First-principles data

When orthorhombic CuTa3O8 in Pmmn, orthorhombic (in the NaTa3O8 lattice) is calculated with HSEsol, the calculated minimum direct energy gap is 1.974 eV.
When monoclinic In2Ga3AlN6 in Pm, monoclinic ((001)-plane biaxial strain: -0.75%) is calculated with PBE, the lattice parameter a is 5.690 Å, the cell parameter along the b axis is 3.286 Å, the lattice parameter c is 8.221 Å, the calculated density is 5.939 g/cm3, the mean nearest-neighbor separation is 1.973 Å and the minimum first-shell coordination distance d_min of In is 2.099 Å.
We ran EAM (force field) on Fe4Co3Ni in P4/mmm and found that its bulk modulus is 172 GPa.
When an isolated sheet of GeTe (in-plane strain: -0.5%, biaxial) is calculated with PBEsol, the mean nearest-neighbor separation is 2.697 Å, the z_max − z_min of the atomic positions is 3.053 Å, the minimum first-shell coordination distance d_min of Te is 2.697 Å and the distance from Te to its farthest first-shell neighbor is 3.073 Å.
When tetragonal CaHgBiF in P4/nmm, tetragonal is calculated with PET-MAD-S 1.6 (machine-learned potential) (remark: doubtful: it relaxed to a cell whose proportions differ from the given one's by over 8%; without LO-TO splitting), the highest Γ-point phonon frequency is 239 cm-1.
When rhombohedral ordered Cs0.75Rb1.25O in R3m, rhombohedral is calculated with HSE06+D3(BJ), the calculated band gap is 1.5 eV.
We ran PBE on rhombohedral ordered Sn0.5Si0.5O2 in R-3m, rhombohedral (remark: without LO-TO splitting) and found that its highest Γ-point phonon frequency is 1096 cm-1.
When orthorhombic SrTiO3 in Amm2, orthorhombic (+0.8% axial strain in the [100] direction) is calculated with GW (G₀W₀@PBE) (remark: doubtful: the cell may not be fully relaxed), the calculated minimum direct energy gap is 3.751 eV. Measurements on unstrained SrTiO3 (perovskite, Pm-3m) find a smallest direct gap of 3.75 eV (ellipsometry).
When rutile NiF2 in P42/mnm (+1.6% biaxial strain in the (001) plane) is calculated with PBE, the hole conductivity effective mass (directional harmonic mean) is 6.002 m0 and the maximum local spin moment is 1.641 μB. In experiments on unstrained NiF2 (rutile, P42/mnm), the ordered moment is 2 μB (for Ni).
When tetragonal CsTlNb2O7 in P4/mmm, tetragonal is calculated with optB88-vdW, the N(E) within ~0.4 eV of EF is 0.281 states/eV per atom.
We ran PET-OMAD-S (machine-learned potential) on Ca5Bi3 in P63/mcm (remark: without LO-TO splitting) and found that its highest Γ-point phonon frequency is 230 cm-1.
When Hf3Co4Ni2Si6 in F222 is calculated with PET-OMat-S (machine-learned potential), the heat of formation is -0.7 eV per atom.
When hexagonal MoSeTe in P-6m2, hexagonal is calculated with PBEsol (remark: doubtful), the hole conductivity effective mass (directional harmonic mean) is 0.955 m0.
When TaRuIrCo in Pmmm is calculated with PET-OMat-S (machine-learned potential), the heat of formation is -0.4 eV per atom.
We ran PET-OMAD-S (machine-learned potential) on tetragonal PtAu in P4/mmm, tetragonal and found that its atomic volume is 16 Å^3/atom.
When Ba2GaFeO4F2 in I4/mmm is calculated with PBE (remark: doubtful: it includes the strain energy of another functional's geometry), the heat of formation is -2.3 eV per atom.